With LAK, we obtain for PtTiCaSrO6 (I-4) (remark: doubtful: it includes the strain energy of another functional's geometry) a mixing energy relative to Sr2TiPtO6 and Ca2TiPtO6 in the I4/m structure of 6.027 meV/atom.
With DFT (LDA), we obtain for GaCo2Y2 (Immm) a computed band gap Eg of 0.00 eV.
Calculations on SnCaS3 (Pnma) with vdW-DF2 yield an average volume per atom of 24.6 Å³/atom.
Calculations on CoPtO2 delafossite (+2.4% (0001) biaxial strain) with DFT-r2SCAN yield an average volume per atom of 10.6 Å³/atom.
With DFT-HSE06, we obtain for lithium niobite (LiNbO2) (uniaxial [11-20] strain of -3%, laterally clamped) a computed minimum direct band gap of 2.284 eV.
Calculations on Ti8CN (Fm-3m) with SevenNet-l3i5 (machine-learned potential) yield an average volume per atom of 14.8 Å³/atom.
With DFT-r2SCAN, we obtain for Cs2PbCl2At2 (I4/mmm) (-2% uniaxial strain along [110]) an average volume per atom of 45.3 Å³/atom.
With PET-OMAD-S (machine-learned potential), we obtain for Sn3Ge3Se2S2Te2 (Cm) a S-wave velocity of the polycrystalline material of 1.854 km/s and a ΘD (elastic) of 210.9 K.
Calculations on Ga2Te5 (digallium pentatelluride) (C2/m) with r2SCAN+D3(BJ) yield an enthalpy of formation of -0.28 eV/atom.
With DFT-PBEsol, we obtain for LuSbSe (I4/mmm) a G_VRH of 39.98 GPa, a polycrystalline Young's modulus (Hill) of 102.3 GPa, a second-order elastic constant C11 of 137.6 GPa, a second-order elastic constant C12 of 82.60 GPa, a second-order elastic constant C13 of 26.19 GPa and a second-order elastic constant C33 of 154.1 GPa.
Calculations on Ta4SiC (P2/m) with DFT-PBEsol yield an average volume per atom of 15.7 Å³/atom.
With DFT-r2SCAN, we obtain for Li2O (P42/mnm) a total (electronic + ionic) dielectric constant of 7.1. Experiment gives Li2O (Fm-3m) a static permittivity of 8.1 (single crystal, 298 K).
Calculations on Ag5Ni2 (C2/m) with PET-OMat-S (machine-learned potential) yield an average volume per atom of 15.7 Å³/atom.
With PET-OMat-S (machine-learned potential), we obtain for TaAgCo4 (F-43m) a lowest zone-center optical phonon frequency (negative if imaginary) of 123.2 cm^-1.
With r2SCAN+rVV10+SOC, we obtain for NbF4 (niobium tetrafluoride) (I4/mmm) (uniaxial [100] strain of +2%, laterally clamped) a D(E) averaged from about 0.2 eV below to about 0.2 eV above EF of 0.385 states/eV per atom, a strain energy per atom of 4.450 meV/atom and a stress along the uniaxial loading direction (positive for tension) of 5.603 GPa.
Calculations on InYSiGeO7 (P1) with DFT-PBEsol yield an isotropic aggregate VP of 6.382 km/s, a S-wave velocity of the polycrystalline material of 3.198 km/s and a ΘD (elastic) of 455.2 K.
Calculations on PtZn2Ge (P63/mmc) with PET-OMat-S (machine-learned potential) yield an average volume per atom of 16.5 Å³/atom.
With r2SCAN+D4, we obtain for AgAlO2 (Pna21) (+3.6% shear strain between [001] and [010]) a one-third of the trace of the high-frequency dielectric tensor of 3.862 and a long-wavelength index of refraction (isotropic average) of 1.965.
With LC-ωPBE, we obtain for palmierite-type strontium orthovanadate (-3% (10-10) biaxial strain) a computed minimum direct band gap of 11.05 eV. In experiments on unstrained Sr3V2O8 (R-3m), the optical gap is 3.75 eV (powder, diffuse reflectance edge).
With DFT-r2SCAN, we obtain for Sc4SiO8 (C2/m) a mh* (harmonic average over directions) of 1.958 m_0.
With DFT-PBEsol, we obtain for GaAl2B2P5 (Cm) a G_VRH of 69.43 GPa, a polycrystalline Young's modulus (Hill) of 170.9 GPa, a highest phonon frequency at q = 0 for the cell used in the calculation of 686.1 cm^-1, a mixing energy relative to Al3B2P5 and Ga3B2P5 in the Imm2 structure of -1.295 meV/atom, a ν (Hill average) of 0.231 and an empirically predicted hardness HV of 10.48 GPa.
With r2SCANh, we obtain for Ca4H5F3 (P-43m) (remark: doubtful: it includes the strain energy of another functional's geometry) a mixing energy relative to CaF2 and CaH2 in the Fm-3m structure of 5.726 meV/atom.
Calculations on SnRb2TeO6 (R3) with DFT-r2SCAN yield a mass density of 5.101 g/cm^3, an average nearest-neighbor distance ⟨dNN⟩ of 2.113 Å, a length of lattice vector a of 5.467 Å, a cell length c of 19.36 Å and an average distance from the Rb site to its 6 nearest neighbors of 2.895 Å.
Calculations on TiN (F-43m) with DFT-r2SCAN yield an enthalpy of formation of -1.67 eV/atom. When TiN (face-centred cubic, Fm-3m) is measured, the formation enthalpy is -80.5 kcal/mol, or -1.75 eV/atom.
Calculations on ZnTiF6 (zinc hexafluorotitanate) (C2/m) with DFT-r2SCAN (remark: without LO-TO splitting) yield an ω_max(Γ) of 667 cm^-1.
Calculations on Co2CuAl5 (Pm) with MACE-MPA-0 (machine-learned potential) (remark: without LO-TO splitting) yield an ω_max(Γ) of 426 cm^-1.
Calculations on BaAu2SiTe3Se (P1) (-0.8% uniaxial strain along [100]) with r2SCAN+SOC yield a computed minimum direct band gap of 1.004 eV.
With DFT-r2SCAN, we obtain for Cu3TaSe4 (P-43m) (on the lattice of Cu3AsSe4) a computed minimum direct band gap of 0.993 eV.
Calculations on W2SeS2Te (Cm) with rVV10 yield a lowest zone-center optical phonon frequency (negative if imaginary) of 19.76 cm^-1.
With DFT-r2SCAN, we obtain for Al2Cd2O5 (Ima2) (remark: without LO-TO splitting) an ω_max(Γ) of 822 cm^-1.
With DFT-PBEsol, we obtain for GdScO3 (Pnma) (+1% uniaxial strain along [100]) (remark: without LO-TO splitting) an ω_max(Γ) of 648 cm^-1. Experimentally, unstrained GdScO3 (Pnma) has a highest zone-centre phonon of 669 cm⁻¹ (single crystal, polarized Raman scattering at room temperature).
Calculations on MoNiO3 (R-3) (+2% (0001) biaxial strain) with r2SCAN+rVV10 yield an average volume per atom of 10.3 Å³/atom.